r2SCAN gives Mn_Mg (site 1 of 2) in Mg3Pt12Ge (space group P4/mmm, No. 123) (1 out of 6) a unit-cell parameter a of 3.928 angstrom, a lattice constant c of 15.68 angstrom, a ⟨d_NN⟩ (dopant site, 12-fold coordination) of 2.762 angstrom and a volumetric strain based on volume per atom of -0.190 %.
r2SCAN predicts that Cu2Sb-type MnAlGe has a unit-cell parameter a of 3.858 angstrom and a lattice constant c of 5.979 angstrom. As measured, it has a = 3.914 Å.
r2SCAN predicts that α-PbO2-type SnO2 (space group Pbcn, No. 60) has a unit-cell parameter a of 4.732 angstrom, a b-axis lattice constant of 5.743 angstrom and a lattice constant c of 5.238 angstrom. Experiment gives it a = 4.714, b = 5.727, c = 5.214 Å (powder, X-ray diffraction, on the paper's own axes).
r2SCAN predicts that Cd_Zn (14-fold site) in Pd4Zn2GaSn (space group P4/mmm, No. 123) (1 out of 8) has a unit-cell parameter a of 4.324 angstrom, a lattice constant c of 6.522 angstrom, a ⟨d_NN⟩ (dopant site, 14-fold coordination) of 2.962 angstrom and a volumetric strain based on volume per atom of 1.280 %.
r2SCAN predicts that Cr_V in Ta2V3Mo (space group R-3m, No. 166) (1 out of 12) has a unit-cell parameter a of 5.086 angstrom, a lattice constant c of 12.34 angstrom, a ⟨d_NN⟩ (dopant site, 6-fold coordination) of 2.511 angstrom and a volumetric strain based on volume per atom of -0.464 %.
r²SCAN+D3(BJ) gives Ti_V in NiV2Se6 (space group C2/m, No. 12) (1 out of 6) a unit-cell parameter a of 12.35 angstrom, a b-axis lattice constant of 3.239 angstrom, a lattice constant c of 10.10 angstrom, a ⟨d_NN⟩ (dopant site, 7-fold coordination) of 2.581 angstrom and a volumetric strain based on volume per atom of 1.219 %.
r2SCAN gives Ga_Si in LaIrSiN (space group P4/nmm, No. 129) (1 out of 8) a unit-cell parameter a of 4.029 angstrom, a lattice constant c of 8.239 angstrom, an average distance from the dopant site to its nearest neighbor of 1.896 angstrom and a volumetric strain based on volume per atom of 0.816 %.
PBEsol gives K3ReH6 (space group Fm-3m, No. 225) a unit-cell parameter a of 8.438 angstrom, a density ρ of 3.422 g/cm³, a mean nearest-neighbour distance of 2.083 angstrom and a shortest interatomic distance of 1.767 angstrom.
r2SCAN predicts that ScZn2Ga (space group P4/mmm, No. 123) has a unit-cell parameter a of 4.001 angstrom and a lattice constant c of 4.105 angstrom.
r2SCAN gives InGaAlSb3 (space group Cm, No. 8) a unit-cell parameter a of 14.73 angstrom, a b-axis lattice constant of 4.441 angstrom and a lattice constant c of 6.290 angstrom.
r²SCAN+D3(BJ) gives Sn_Se (site 1 of 2) in ε-InSe (space group P-6m2, No. 187) (1 out of 16) a unit-cell parameter a of 4.045 angstrom, a lattice constant c of 16.83 angstrom, a ⟨d_NN⟩ (dopant site, 3-fold coordination) of 2.841 angstrom and a volumetric strain based on volume per atom of 0.817 %.
HSE06 gives Sc2GaAlN4 (space group C2/m, No. 12) a unit-cell parameter a of 10.00 angstrom, a b-axis lattice constant of 3.068 angstrom, a lattice constant c of 5.314 angstrom, a density ρ of 5.023 g/cm³, a mean nearest-neighbour distance of 2.122 angstrom and an interaxial angle β in the conventional cell of 100.3 degrees.
r2SCAN predicts that Hf_Sc (11-fold site) in Sc6RuP2 (space group P31m, No. 157) (1 out of 18) has a unit-cell parameter a of 7.214 angstrom, a lattice constant c of 3.849 angstrom, a ⟨d_NN⟩ (dopant site, 11-fold coordination) of 3.036 angstrom and a volumetric strain based on volume per atom of -0.330 %.
r2SCAN predicts that Ga substituting for Cu in stannite Cu2ZnGeSe4 (space group I-42m) (1 in 8) has a unit-cell parameter a of 5.651 angstrom, a lattice constant c of 11.23 angstrom, a ⟨d_NN⟩ (dopant site, 4-fold coordination) of 2.447 angstrom and a volumetric strain based on volume per atom of 2.993 %.
PBEsol predicts that a film, in (001) orientation, of KMnO4 (thickness ≈ 11 Å) has a unit-cell parameter a of 5.697 angstrom, a b-axis lattice constant of 9.046 angstrom, a mean nearest-neighbour distance of 1.789 angstrom and a thickness between the outermost atoms of 10.46 angstrom.
PBEsol predicts that S_Se in NpOSe (space group P4/nmm, No. 129) (1 out of 8) has a unit-cell parameter a of 3.806 angstrom, a lattice constant c of 6.857 angstrom, a ⟨d_NN⟩ (dopant site, 13-fold coordination) of 3.102 angstrom and a volumetric strain based on volume per atom of -0.898 %.